Simulation summary

| formula | symmetry | case | functional | remark | result | experiment |
|---|---|---|---|---|---|---|
| orthorhombic KLuTi$_{2}$O$_{6}$ | Amm2 | - | DFT (PBE) | without LO-TO splitting | highest optical phonon frequency at Γ 743 cm⁻¹ | - |
| rhombohedral CaCNSb | R3m | - | PBE0@PBE | - | calculated bandgap energy 1.51 eV | - |
| w-boron nitride | P6$_{3}$mc | - | DFT-LDA | - | Debye characteristic temperature from elastic data 1932 K | Debye temperature = 1460 K (w-BN (wurtzite)) |
| rhombohedral InAlO$_{3}$ | R3m | - | PBE+D3(BJ) | without LO-TO splitting | highest optical phonon frequency at Γ 646 cm⁻¹ | - |
| tetragonal NaLaZr$_{2}$O$_{6}$ | P4/mmm | - | LAK | - | calculated bandgap energy 3.86 eV | - |
| Ba2CaSi6 | P-3m1 | - | DFT (r2SCAN) | - | density of states within about 0.2 eV of the Fermi energy 0.273 states/eV per atom | - |
| BaSrZr2O6 | Amm2 | +1% biaxial strain in the (001) plane | DFT (PBEsol) | - | E(ε) − E(0) 2.511 meV atom⁻¹; mean biaxial stress (tension positive) 2.965 GPa | - |
| wurtzite gallium(III) arsenide | - | -1.5% biaxial strain in the (0001) plane | MS2 | - | E(ε) − E(0) 5.743 meV atom⁻¹; mean biaxial stress (tension positive) -2.744 GPa | - |
| indium monosulfide | - | two-dimensional (2D) nanosheet | DFT (PBEsol) | - | electron affinity 4.49 eV | - |
| RuCu2Al | Fm-3m | on the lattice of ZrCu2Al | PET-OMat-S (machine-learned potential) | without LO-TO splitting | highest optical phonon frequency at Γ 185 cm⁻¹ | - |
| rhombohedral ordered Sc$_{0.75}$In$_{0.25}$N | R$\bar{3}$m | - | DFT (r2SCAN) | - | V/N 11.8 Å3/atom | - |
| TaNbN2 | P-3m1 | - | DFT (PBEsol) | - | V/N 10.4 Å3/atom | - |
| TiSiC2 | P63mc | - | SevenNet-0 (machine-learned potential) | - | C44 62.62 GPa | - |
| orthorhombic Pb$_{2}$SnS$_{3}$ | Immm | - | DFT-LDA | without LO-TO splitting | highest optical phonon frequency at Γ 218 cm⁻¹ | - |
| rhombohedral PbZnTe$_{2}$ | R$\bar{3}$m | - | DFT (PBE) | - | density of states within about 0.2 eV of the Fermi energy 0.191 states/eV per atom; avg. Fermi velocity v$_{F}$ 5.973 10⁵ m/s | - |
| rhombohedral Sn$_{2}$Si$_{3}$C$_{4}$Ge | R3m | - | optB88-vdW | - | V/N 15.2 Å3/atom | - |
| monoclinic selenium | P2$_{1}$/c | -1.5% biaxial strain in the (001) plane | r2SCAN+D3(BJ) | - | V/N 29.9 Å3/atom | unstrained Se (P21/c): volume = 30.13 Å³/atom (diffraction) |
| ScInGaAlO6 | R3 | -1.5% biaxial strain in the (0001) plane | MACE-MPA-0 (machine-learned potential) | - | V/N 10.7 Å3/atom | - |
| cubic cesium bromide | Fm$\bar{3}$m | on the lattice of CsI | GW (G0W0@PBE) | - | calculated smallest valence-to-conduction band gap at the same k-point 6.680 eV | unstrained CsBr (Pm-3m): band gap = 7.3 eV |
| InGaPAs | P3m1 | - | SevenNet-0 (machine-learned potential) | - | formation enthalpy -0.29 eV atom⁻¹ | - |
| GaAsSe2Te | - | sheet | GLLB-SC | - | calculated bandgap energy 0.49 eV | - |
| Hf3Se5Te | - | sheet, -1.2% biaxial strain in its plane | PW91 | - | ionization potential (IP) 5.12 eV | - |
| trigonal HgCd$_{2}$Te$_{3}$ | P3m1 | - | DFT (PBEsol) | - | D$_{calc}$ 6.481 g/cm3; average nearest-neighbor distance 2.818 Å; length of lattice vector a 4.607 Å; c-axis length 11.27 Å; average nearest-neighbor distance at the 4-coordinate Cd site 2.817 Å | - |
| trigonal TaWMoS$_{6}$ | P3m1 | +1.5% biaxial strain in the (0001) plane, other dimensions held | rVV10 | - | calculated bandgap energy 0.00 eV | - |
| rhombohedral Sn$_{2}$SeO$_{3}$ | R$\bar{3}$m | - | WC | - | formation enthalpy -1.24 eV atom⁻¹ | - |
| Janus SnSSe | P3m1 | - | LDA (VWN) | - | CBM effective mass 0.30 m_e | - |
| hcp Cu | P63/mmc | - | DFT (PBEsol) | - | Debye characteristic temperature from elastic data 368.3 K | Cu (fcc, Fm-3m): Debye temperature = 310 K (X-ray diffraction) |
| tetragonal KScTi$_{2}$O$_{6}$ | P4/mmm | - | DFT (PBE) | - | length of lattice vector a 3.879 Å; c-axis length 7.685 Å; D$_{calc}$ 3.960 g/cm3; average nearest-neighbor distance 2.074 Å | - |
| rhombohedral Ga$_{6}$AlP$_{2}$As$_{5}$ | R3m | - | SCAN | doubtful: the cell isn't fully relaxed | hole eff. mass (directional harmonic avg.) 0.164 m_e | - |
| double perovskite Ba$_{2}$YBiO$_{6}$ | Fm$\bar{3}$m | - | DFT (PBEsol) | - | length of lattice vector a 8.566 Å; D$_{calc}$ 7.064 g/cm3; average nearest-neighbor distance 2.289 Å | a = 8.568 Å (cubic ordered perovskite) |
| La2BiAlO6 | P4/mmm | - | DFT (r2SCAN) | - | D$_{calc}$ 7.254 g/cm3; average nearest-neighbor distance 2.122 Å; length of lattice vector a 5.727 Å; c-axis length 4.256 Å; average nearest-neighbor distance at the 6-coordinate Bi site 2.194 Å | - |
| orthorhombic TiTaAl$_{2}$ | Amm2 | -1% biaxial strain in the (010) plane | PET-MAD-S 1.6 (machine-learned potential) | - | E(ε) − E(0) 2.855 meV atom⁻¹; mean biaxial stress (tension positive) -2.803 GPa | - |